Simulation summary

PbS (space group F-43m) by DFT-PBEsol -> density 5.693 g/cm³, mean distance to the nearest neighbour 2.830 Å, lattice constant a 6.536 Å, mean distance from the Pb site to its 4 nearest neighbours 2.830 Å [experiment: PbS (galena, Fm-3m): density 7.58 g/cm³ (298 K, approximate)]
MnZn (space group Pm-3m) by DFT-PBE (remark: not the ground state) -> density 7.498 g/cm³, mean distance to the nearest neighbour 2.587 Å, lattice constant a 2.987 Å, mean distance from the Zn site to its 8 nearest neighbours 2.587 Å [experiment: a = 3.07 Å (diffraction)]
Cd2GeSiO6 (space group R3) by DFT-PBE -> density 6.183 g/cm³, mean distance to the nearest neighbour 1.914 Å, lattice constant a 5.072 Å, lattice constant c 15.24 Å, mean distance from the Cd site to its 3 nearest neighbours 2.214 Å
ordered Ta0.5Nb0.5C (space group C2/m), R-3m order by DFT-PBE -> density 11.02 g/cm³, mean distance to the nearest neighbour 2.231 Å
ZrVGe4 (space group F222) by DFT-PBEsol -> density 7.471 g/cm³, mean distance to the nearest neighbour 2.641 Å, lattice constant a 5.032 Å, lattice constant b 8.617 Å, lattice constant c 8.870 Å, mean distance from the Zr site to its 10 nearest neighbours 2.797 Å
Cd3HgS2Se2 (space group P3m1) by DFT-PBE -> density 5.636 g/cm³, mean distance to the nearest neighbour 2.610 Å, lattice constant a 4.295 Å, lattice constant c 14.02 Å, mean distance from the Hg site to its 4 nearest neighbours 2.683 Å
GdFeCoGe2 (space group I-4m2) by DFT-PBEsol -> density 8.921 g/cm³, mean distance to the nearest neighbour 2.461 Å, lattice constant a 3.964 Å, lattice constant c 9.884 Å, mean distance from the Gd site to its 16 nearest neighbours 3.128 Å
TaNbBi2O10 (space group Pm) by DFT (r2SCAN) -> density 6.736 g/cm³, mean distance to the nearest neighbour 1.945 Å, lattice constant a 3.947 Å, lattice constant b 3.951 Å, lattice constant c 13.46 Å, β of the conventional cell 90.06 °
ordered Cd0.5Zn0.5Te (space group P3m1) by DFT (r2SCAN) -> density 5.642 g/cm³, mean distance to the nearest neighbour 2.710 Å, lattice constant a 4.466 Å, lattice constant c 22.13 Å, mean distance from the Te site to its 4 nearest neighbours 2.748 Å
Fe (space group Fm-3m) by DFT-PBEsol (remark: doubtful) -> density 9.409 g/cm³, mean distance to the nearest neighbour 2.407 Å, lattice constant a 3.403 Å, mean distance from the Fe site to its 12 nearest neighbours 2.407 Å [experiment: a = 3.591 Å (γ, fcc, 295 K); Fe (bc cubic, Im-3m): density 7.86 g/cm³ (293 K)]
BiAlO3 (space group P4mm) by rev-vdW-DF2 -> density 7.918 g/cm³, mean distance to the nearest neighbour 1.940 Å, lattice constant a 3.643 Å, lattice constant c 4.486 Å, mean distance from the Al site to its 6 nearest neighbours 2.007 Å [experiment: BiAlO3 (perovskite, R3c): density 8.201 g/cm³ (from unit-cell volume)]
Ti2CN (space group Cmmm) by DFT (r2SCAN) -> density 5.148 g/cm³, mean distance to the nearest neighbour 2.140 Å
ordered AlTe0.5Se0.5 (space group R3m) by PBE+D3(BJ) -> density 3.941 g/cm³, mean distance to the nearest neighbour 2.548 Å, lattice constant a 3.903 Å, mean distance from the Al site to its 4 nearest neighbours 2.564 Å
TaSiAs (space group P4/nmm) by DFT-PBE -> density 9.626 g/cm³, mean distance to the nearest neighbour 2.621 Å, lattice constant a 3.515 Å, lattice constant c 7.930 Å, mean distance from the Ta site to its 9 nearest neighbours 2.705 Å [experiment: a = 3.499, c = 7.857 Å (diffraction)]
chalcopyrite MgSiN2 by DFT-PBE -> density 3.093 g/cm³, mean distance to the nearest neighbour 1.849 Å, lattice constant a 4.623 Å, lattice constant c 8.077 Å, shortest distance from Mg to another atom 2.108 Å [experiment: MgSiN2 (Pna21): density 3.12 g/cm³ (X-ray density, X-ray powder diffraction)]
CaCdPb (space group P-62m) by DFT-PBEsol -> density 7.452 g/cm³, mean distance to the nearest neighbour 3.064 Å, lattice constant a 7.676 Å, lattice constant c 4.712 Å, mean distance from the Pb site to its 9 nearest neighbours 3.150 Å
ZrSiO4 (space group P2) by DFT-PBEsol -> density 2.685 g/cm³, mean distance to the nearest neighbour 1.714 Å, lattice constant a 5.746 Å, lattice constant b 6.206 Å, lattice constant c 9.544 Å, β of the conventional cell 92.13 ° [experiment: ZrSiO4 (zircon, I41/amd): density 4.6 g/cm³ (natural zircon sand grains)]
LaAlO3 (space group P3m1) by DFT-PBE -> density 5.158 g/cm³, mean distance to the nearest neighbour 2.039 Å, lattice constant a 3.535 Å, lattice constant c 6.363 Å, mean distance from the Al site to its 4 nearest neighbours 1.979 Å [experiment: LaAlO3 (perovskite, R-3c): density 6.532 g/cm³ (from unit-cell volume)]
B3 MgTe by DFT-PBEsol -> density 3.776 g/cm³, mean distance to the nearest neighbour 2.789 Å, lattice constant a 6.441 Å, shortest distance from Mg to another atom 2.789 Å [experiment: a = 6.42 Å (zincblende); MgTe (wurtzite, P63mc): density 3.85 g/cm³]
Ni3Cu3Sn2 (space group Pm) by DFT (r2SCAN) -> density 9.505 g/cm³, mean distance to the nearest neighbour 2.586 Å, lattice constant a 4.678 Å, lattice constant b 4.280 Å, lattice constant c 5.271 Å, β of the conventional cell 90.44 °
Pb2OS (space group P-4m2) by rev-vdW-DF2 -> density 8.449 g/cm³, mean distance to the nearest neighbour 2.651 Å, lattice constant a 4.701 Å, lattice constant c 4.113 Å, mean distance from the Pb site to its 4 nearest neighbours 2.651 Å
SbO2 (space group P42/mnm) by DFT-PBEsol -> density 6.249 g/cm³, mean distance to the nearest neighbour 2.134 Å, lattice constant a 4.931 Å, lattice constant c 3.361 Å, shortest distance from Sb to another atom 2.134 Å [experiment: SbO2 (phase not stated): density 6.59 g/cm³]
rock-salt CsF by DFT (r2SCAN) -> density 4.638 g/cm³, mean distance to the nearest neighbour 3.007 Å, lattice constant a 6.014 Å, mean distance from the Cs site to its 6 nearest neighbours 3.007 Å [experiment: density 4.64 g/cm³ (single crystal), a = 6.01 Å (cF8)]
AgHTa2O6 (space group R3) by DFT-PBE -> density 7.281 g/cm³, mean distance to the nearest neighbour 1.850 Å, lattice constant a 5.187 Å, lattice constant c 16.64 Å, mean distance from the Ag site to its 3 nearest neighbours 2.428 Å
antifluorite Ag2Te by DFT-PBE -> density 7.484 g/cm³, mean distance to the nearest neighbour 2.914 Å, lattice constant a 6.729 Å, mean distance from the Te site to its 8 nearest neighbours 2.914 Å [experiment: density 8 g/cm³ (β, cubic, X-ray), a = 6.572 Å (isometric high-temperature form, face-centered, above 149.5 C)]
Na2CoCrO4 (space group P-3m1) by DFT-PBE -> density 4.521 g/cm³, mean distance to the nearest neighbour 2.086 Å, lattice constant a 2.971 Å, lattice constant c 10.61 Å, mean distance from the Cr site to its 6 nearest neighbours 2.016 Å
MnCoPd6 (space group P4/mmm) by DFT (r2SCAN) -> density 10.72 g/cm³, mean distance to the nearest neighbour 2.726 Å, lattice constant a 3.860 Å, lattice constant c 7.822 Å, mean distance from the Pd site to its 12 nearest neighbours 2.742 Å
Ta (space group I4/mmm) by DFT-PBE -> density 16.12 g/cm³, mean distance to the nearest neighbour 2.798 Å, lattice constant a 2.798 Å, lattice constant c 4.760 Å, mean distance from the Ta site to its 12 nearest neighbours 2.996 Å [experiment: Ta (Im-3m): density 16600 kg/m³ (at STP)]
In2Ga3TiSb6 (space group Pmm2) by DFT-PBEsol -> density 5.448 g/cm³, mean distance to the nearest neighbour 2.689 Å, lattice constant a 4.423 Å, lattice constant b 13.16 Å, lattice constant c 6.373 Å, mean distance from the Ti site to its 4 nearest neighbours 2.694 Å
L12 AgAu3 (space group Pm-3m), +1% biaxial strain in the (001) plane by DFT-PBEsol -> density 17.13 g/cm³, mean distance to the nearest neighbour 2.871 Å, shortest distance from Au to its first shell of neighbours 2.871 Å, longest distance from Au to its first shell of neighbours 2.907 Å, strain normal to the (001) plane -1.480 %
YSc2N3 (space group P21/m) by DFT (r2SCAN) -> density 4.872 g/cm³, mean distance to the nearest neighbour 2.266 Å, lattice constant a 5.702 Å, lattice constant b 3.284 Å, lattice constant c 8.040 Å, β of the conventional cell 90.00 °
TiPtS4 (space group P2/m) by PBE+D3(BJ) -> density 5.636 g/cm³, mean distance to the nearest neighbour 2.408 Å, lattice constant a 5.447 Å, lattice constant b 3.479 Å, lattice constant c 5.774 Å, β of the conventional cell 91.77 °